Calculated properties

| Compound | Symmetry | System | experiment | Method | Result |
|---|---|---|---|---|---|
| C2H8N4O3 | P21/c | at 1 GPa | - | r²SCAN+D4 | mean electron effective mass 2.38 electron masses |
| In2BiTe | P4/mmm | - | - | PET-OMat-S (machine-learned potential) | shear modulus (Hill average) 12.83 GPa; Young's modulus (Hill average) 34.11 GPa; elastic constant C11 51.08 GPa; elastic constant C12 42.39 GPa; elastic constant C13 7.86 GPa; elastic constant C33 81.47 GPa |
| PbCdF4 | P4/mmm | external pressure of 20 GPa | - | GGA-PBEsol | hole mass (harmonic mean over directions) 2.011 m_e |
| WCu2Zn | P4/mmm | - | - | HSE | computed band gap 0.00 eV |
| Ca2MgHgAs4 | I-4m2 | - | - | GGA-PBEsol | volume 21.8 Å³ per atom |
| C16H8N2 | P-1 | - | volume 10.38 Å³/atom (103 K, diffraction) | r²SCAN+D3(BJ) | volume 10.1 Å³ per atom |
| KFeO3 | R-3 | - | - | LAK | mean electron effective mass 3.40 electron masses |
| C3GeSi10 | R3m | - | - | SevenNet-l3i5 (machine-learned potential) | shear modulus (Hill average) 46.57 GPa; Young's modulus (Hill average) 122.4 GPa; elastic constant C11 147.9 GPa; elastic constant C12 65.47 GPa; elastic constant C13 90.47 GPa; elastic constant C33 240.8 GPa |